{"compound": "Bi₂SnTe₄", "system": "isolated sheet", "method": "DFT-PBEsol", "frequency of the lowest Γ-point optical mode (negative values denote imaginary frequencies) [1/cm]": 25.23}
{"compound": "Mg₄IBr₇", "space_group": "Cm, monoclinic", "method": "PET-OMAD-S (machine-learned potential)", "frequency of the lowest Γ-point optical mode (negative values denote imaginary frequencies) [1/cm]": 43.57}
{"compound": "NiCo₂Nb", "space_group": "Pmm2, orthorhombic", "method": "RPBE", "computed band gap [eV]": 0.00}
{"compound": "cubic perovskite VSrO₃", "system": "(111) in-plane biaxial strain of +1%", "method": "DFT-r2SCAN", "total magnetic moment per atom [μB/atom]": 0.20}
{"compound": "AgAl3", "space_group": "P63/mmc", "method": "DFT-PBE", "density of states N(E) averaged over approximately E_F ± 0.2 eV [states/eV per atom]": 0.451}
{"compound": "NbTaK₂O₆", "space_group": "P4mm, tetragonal", "system": "(001) plane strained biaxially by +1.6%, remaining dimensions unchanged", "method": "DFT-PBE", "computed direct gap E_g,dir [eV]": 2.283}
{"compound": "Fe₆Sr₄SbO₁₂", "space_group": "Fmm2, orthorhombic", "method": "PBE+U", "largest local magnetic moment (spin contribution) [μ_B]": 4.200}
{"compound": "MoCrCN", "space_group": "P-6m2, hexagonal", "method": "DFT-PBEsol", "average volume per atom [A^3/atom]": 9.0}
{"compound": "Na₂F", "space_group": "P-3m1, trigonal", "method": "DFT-PBEsol", "crystallographic density D_x [g cm⁻³]": 1.846, "⟨d_NN⟩ [Å]": 2.372, "unit cell dimension a [Å]": 3.387, "cell parameter along the c axis [Å]": 5.885, "mean distance d_avg of the 3 nearest atoms from the Na site [Å]": 2.372}
{"compound": "TiCuRbN₂", "space_group": "P-4m2, tetragonal", "system": "uniaxially strained by +1.5% along [001], zero transverse strain", "method": "DFT-PBEsol", "energy difference ΔE with respect to the unstrained lattice [meV per atom]": 1.082}
{"compound": "Pt₂CoSi₆", "space_group": "Immm, orthorhombic", "method": "DFT-PBE", "D(E_F) [states/eV per atom]": 0.155}
{"compound": "SnN", "space_group": "Fm-3m", "method": "MACE-MPA-0 (machine-learned potential)", "shear modulus (VRH average) [GPa]": 58.83, "VRH Young's modulus [GPa]": 156.7, "stiffness matrix element C11 [GPa]": 253.2, "stiffness matrix element C12 [GPa]": 106.1, "stiffness matrix element C44 [GPa]": 50.65, "VRH Poisson's ratio": 0.332}
{"compound": "zinc-blende GaAs", "space_group": "F-43m", "method": "DFT-PBE", "unit cell dimension a [Å]": 5.748, "crystallographic density D_x [g cm⁻³]": 5.060, "⟨d_NN⟩ [Å]": 2.489, "shortest Ga–X distance (X in the first shell) [Å]": 2.489, "maximum distance from Ga to its first-shell neighbors [Å]": 2.489, "measured": "a = 5.654 Å (zincblende), density 5.32 g/cm³ (zincblende, 300 K)"}
{"compound": "GaSc₃N₄", "space_group": "P4/mmm, tetragonal", "method": "DFT-HSE06", "computed direct gap E_g,dir [eV]": 1.230}
{"compound": "Ag₂SrO₂", "space_group": "I4₁/amd, tetragonal", "method": "MACE-MPA-0 (machine-learned potential)", "remark": "without LO-TO splitting", "highest phonon wavenumber at q = 0 (without LO–TO splitting) [1/cm]": 514}
{"compound": "GaAl₃Sb₂As₂", "space_group": "Fmm2, orthorhombic", "system": "(001) in-plane biaxial strain of +0.8%", "method": "DFT-PBE", "reciprocal of the direction-averaged inverse hole effective mass [m_0]": 0.125, "energy difference ΔE with respect to the unstrained lattice [meV per atom]": 0.926, "mean in-plane stress σ_∥ (positive = tensile) [GPa]": 0.705}
{"compound": "zinc-blende GaN", "space_group": "F-43m, cubic", "system": "2 GPa", "method": "GFN1-xTB (tight binding)", "average volume per atom [A^3/atom]": 12.7, "measured": "GaN (P63mc) at ambient pressure: volume 11.52 Å³/atom (diffraction)"}
{"compound": "In₂PAs", "space_group": "P-4m2, tetragonal", "system": "(110) in-plane biaxial strain of +0.8%", "method": "PET-MAD-S 1.6+D3(BJ) (machine-learned potential)", "remark": "without LO-TO splitting", "highest phonon wavenumber at q = 0 (without LO–TO splitting) [1/cm]": 297}
{"compound": "NbTaSrLi₂O₇", "space_group": "P4/mmm, tetragonal", "method": "HSE06@PBE", "computed band gap [eV]": 3.56}
{"compound": "AlLa₃C", "space_group": "Pm-3m, cubic", "method": "LAK", "remark": "doubtful: it includes the strain energy of another functional's geometry", "formation energy [eV per atom]": -0.28}
{"compound": "GaMnPt₂", "space_group": "Fm-3m, cubic", "system": "same cell size and shape as Co₂MnGa", "method": "PET-OMat-S (machine-learned potential)", "stiffness matrix element C11 [GPa]": 418.3, "stiffness matrix element C12 [GPa]": 660.5, "stiffness matrix element C44 [GPa]": 241.4}
{"compound": "In₄O₄SSe", "space_group": "Pmmm, orthorhombic", "system": "(001) in-plane biaxial strain of +2%", "method": "DFT-PBEsol", "remark": "doubtful", "density of states N(E) averaged over approximately E_F ± 0.2 eV [states/eV per atom]": 0.029, "energy difference ΔE with respect to the unstrained lattice [meV per atom]": 8.026}
{"compound": "LaCeTe₆", "system": "isolated sheet, under an in-plane biaxial strain of +0.5%", "method": "DFT-PBEsol", "remark": "doubtful", "density of states N(E) averaged over approximately E_F ± 0.2 eV [states/eV per atom]": 0.733, "spin polarization around the Fermi energy [%]": 63.40, "largest local magnetic moment (spin contribution) [μ_B]": 0.567}
{"compound": "PtSn₃S₆Se₂", "space_group": "Cm, monoclinic", "method": "PBE+D3(BJ)", "CBM effective mass [m_0]": 0.59}